| compound | space group | system | measured | method | remark | result |
|---|---|---|---|---|---|---|
| CuZn$_2$Y$_2$ | C2/m | - | - | PET-OMat-S (machine-learned potential) | - | bulk modulus B 65 GPa |
| V3S2Te4 | P3m1 | on the lattice of Nb3S2Te4 | - | vdW-DF | - | N(E) within ~0.2 eV of E$_F$ 0.374 states/eV per atom; spin polarization P close to the Fermi level 47.01 %; maximum local spin moment 1.378 μB |
| Fe3Sn2 | R-3m | +2% uniaxial strain along [0001] | Fe3Sn2 (R-3m): net moment = 1.26 μB/atom (roughly, at 5 K, by magnetometry, on a single crystal) | r2SCAN meta-GGA | - | net magnetic moment μ 1.40 μB/atom |
| In$_3$MgBa | I-4m2 | at 2 gigapascals | - | MN15-L | - | N(E) within ~0.2 eV of E$_F$ 0.321 states/eV per atom |
| Zn$_3$Ta | P-6m2 | - | - | GGA-PBEsol | without LO-TO splitting | ω$_{max}$(Γ) 222 cm-1 |
| ZnCsH$_3$ | Pm-3m | - | - | GGA-PBEsol | - | E$_{form}$ -0.02 eV per atom |
| Pb$_9$Sb$_8$S$_{21}$ | C2/c | - | volume = 25.10 Å³/atom (diffraction) | HSE06 hybrid DFT | - | atomic volume 27.2 Å³/atom |
| Hg5Zn2Se3Te4 | R3m | - | - | Stillinger-Weber (force field) | - | Hill-averaged shear modulus G$_H$ 17.62 GPa; Young's modulus (Voigt–Reuss–Hill average) 47.20 GPa; C11 74.13 GPa; C12 37.22 GPa; C13 34.96 GPa; C33 77.96 GPa |